First-principles data

As2Ba2Ge (space group P21/c); r²SCAN+rVV10; formation energy -1.11 eV/atom
Sr3In3Ga2 (space group Cmcm); r2SCAN meta-GGA; formation energy -0.57 eV/atom
Ni15O24Ti4 (space group P-3m1); Boltzmann equation in r²SCAN+U; off-diagonal share of the phonon thermal conductivity at 300 K in an r2SCAN+U BTE calculation 4.92 %; average frequency-normalised phonon broadening at 300 K from r2SCAN+U Boltzmann transport calculations 1.37 %
LaMoO4 (space group P21/c); r²SCANh, of the electrons alone, at long wavelengths; refractive index n 2.344; birefringence 0.324
beta-NaFeO2-type lithium gallium sulfide; r2SCAN meta-GGA; calculated bandgap energy 3.66 eV; vs experimental value: optical gap = 4.02 eV (at 80 K, from a Tauc plot of absorption, on a single crystal)
stannite Cu2CdSnSe4 (space group I-42m); r²SCAN+rVV10; luminous transmittance in daylight (10 nm film) 62 %; plasmonic quality factor −ε1/ε2 at 633 nm 0.00; reflectivity at 633 nm 25 %; reflectance contrast between polarisations at 633 nm 4 points; red-green coordinate a* minus yellow-blue coordinate b* 1.4
Ge3LiSbTe5 (space group R3m); HSE06 hybrid DFT; calculated minimum direct energy gap 1.07 eV
CdTe3Zn2 (space group Cc); r²SCAN+rVV10; net spin moment 0.00 μB per atom
AgNb2Se4 (space group Pmc21); r²SCAN+rVV10; density 6.37 g/cm^3; energy relative to the most stable decomposition products 34 meV/atom; E_coh 4.76 eV/atom
B2V3(201) surface (space group P4/mbm); r2SCAN meta-GGA; WF 4.52 eV
B2 CoFe; r2SCAN meta-GGA; density 8.34 g/cm^3; energy relative to the most stable decomposition products -21 meV/atom; E_coh 4.91 eV/atom; Fermi-level density of states 0.32 per eV per atom; vs experimental value: density = 8.23 g/cm³ (wairauite, calculated from X-ray cell)
C40 TaSi2 (space group P6422), (20-21) surface; r²SCAN+rVV10; WF 4.49 eV; vs experimental value: TaSi2 (P6222): work function = 4.71 eV (298 K)
GdGaO3 (gadolinium orthogallate) (space group Pnma); r2SCAN meta-GGA; formation energy -2.94 eV/atom
A15 AuV3(110) surface (space group Pm-3n); r2SCAN meta-GGA; E_surf 2.43 J/m²
CuFeO6Pb2Sr2 (space group Pnc2); r²SCAN+U; formation energy -1.94 eV/atom
β-gallium oxide hydroxide (space group Pmn21); HSE06 hybrid DFT; calculated minimum direct energy gap 5.30 eV; vs experimental value: GaO(OH) (α, Pnma): optical gap = 5.27 eV (direct allowed transition, sol-gel dip-coated film on quartz, UV-VIS absorption)
Cd3Cs2Te4(010) surface (space group Ibam); r²SCAN+rVV10; E_surf 0.32 J/m²
BiY2 (space group I4/mmm); r²SCAN+rVV10; density 7.30 g/cm^3; energy relative to the most stable decomposition products 28 meV/atom; E_coh 4.51 eV/atom; Fermi-level density of states 0.79 per eV per atom
N3ReSr (space group C2/c); an optimally tuned hybrid (PBE-based); tuned amount of Fock exchange in the short range 16.2 %; spread of the Wannier function used for tuning 1.92 Å²
LuNi4P2 (space group P42/mnm); r2SCAN meta-GGA; density 9.04 g/cm^3; energy relative to the most stable decomposition products -10 meV/atom; E_coh 5.11 eV/atom; Fermi-level density of states 0.66 per eV per atom
chalcopyrite magnesium silicon arsenide; AMSET without the carriers' screening of phonons (r²SCAN's bands fitted to HSE06's, with spin-orbit coupling); fraction of electron scattering due to polar phonons in the pure crystal at 900 K 92 %; thermoelectric power factor (PF) anisotropy ratio, best/worst axis, with electron doping optimised for the best axis (AMSET, T = 900 K) 1.5; AMSET power factor at 900 K and optimal electron doping along the most favourable axis 36.0 μW/(cm K²); electrical conductivity at an electron concentration of 10¹⁹ cm⁻³ and 900 K (AMSET) 88 S/cm; AMSET carrier mobility at an n-type doping level of 10¹⁹ cm⁻³ and T = 900 K 55 cm² V⁻¹ s⁻¹
beta-copper(II) orthovanadate; r²SCAN+U; MFP above which phonons contribute half of κL at 300 K from the Boltzmann transport equation with r²SCAN+U 51.8 nm; four-phonon contribution to the total scattering rate of heat-carrying phonons at 300 K (BTE, r2SCAN+U) 11.2 %
LiSn (space group Fd-3m); r²SCAN+rVV10, from the Fermi surface; average Drude plasma frequency 4.90 eV
Sc2GaC (space group P63/mmc); r2SCAN meta-GGA; volume 17.2 Å³ per atom